Computed values

compound, space group, system, theory, remark, result, expt.
tetragonal cesium scandium chloride CsScCl4, "P42/nmc, #137", biaxially strained by -2% in the (001) plane, DFT-PBEsol, -, hole mass (harmonic mean over directions) 1.907 m_e, -
cubic lutetium calcium sulfide Lu2CaS4, "Fd-3m, #227", -, DFT-PBE, -, bulk modulus 61 GPa, -
MgHgZn2O4, Cm, -, MACE-MPA-0 (machine-learned potential), -, volume 13.7 Å³/atom, -
monoclinic elemental sulfur, "C2/m, #12", -, DFT-PBE, -, mean distance from the S site to its 6 nearest neighbours 2.829 Å, -
hexagonal scandium aluminum carbide ScAl3C3, "P63/mmc, #194", -, HSE03, "doubtful: the step to a band edge, which was taken from another method's bands, may not hold here", theoretical band gap 0.56 eV, -
rhombohedral sodium metaniobate, "R3c, #161", -, DFT-PBEsol, -, theoretical smallest direct gap 2.668 eV, "NaNbO3 (Pbcm): smallest direct gap 4.45 eV (295 K, spectroscopic ellipsometry)"
orthorhombic barium calcium titanium oxide Ba2CaTi3O9, "Cmm2, #35", -, DFT-PBEsol, -, volume 12.4 Å³/atom, -
β-copper monochloride, -, -, DFT (LDA), -, volume 18.1 Å³/atom, volume 21.25 Å³/atom (diffraction)
hcp nickel, "P63/mmc, #194", -, DFT-PBEsol, -, net moment 0.65 μB/atom, "Ni (fcc, Fm-3m): saturation moment per atom 0.61 μB"
rhombohedral nickelous oxide, "R-3m, #166", -, r²SCANh, -, net moment 0.00 μB/atom, -
tetragonal intermetallic MnPtNi6, "P4/mmm, #123", under 5 GPa, MACE-MPA-0 (machine-learned potential), -, volume 11.5 Å³/atom, -
cubic potassium manganese chloride K6MnCl8, "Fm-3m, #225", -, PET-OMat-S (machine-learned potential), -, longitudinal speed of sound in a polycrystal 3.801 km/s; transverse speed of sound in a polycrystal 2.140 km/s; elastic Debye temperature 221.1 K, -
Sr3VP3, Cmce, -, DFT-PBE, -, largest spin moment on one atom 0.770 μB, -
rhombohedral intermetallic Co2AgCu, "R3m, #160", biaxially strained by +2% in the (0001) plane, DFT-PBEsol, -, strain normal to the (0001) plane -1.415 %, -
hexagonal ordered W0.5Mo0.5Se2, "P-6m2, #187", biaxially strained by +1% in the (0001) plane, GW (G₀W₀@PBE), -, theoretical band gap 1.16 eV, "W0.5Mo0.5Se2 (monolayer, P63/mmc): optical gap 1.65 eV (monolayer, 12 K, photoluminescence)"
bismuth gallium sulfide BiGaS3, -, two-dimensional structure, PBE+D3(BJ), doubtful: it includes the strain energy of another functional's geometry, energy of formation -0.44 eV/atom, -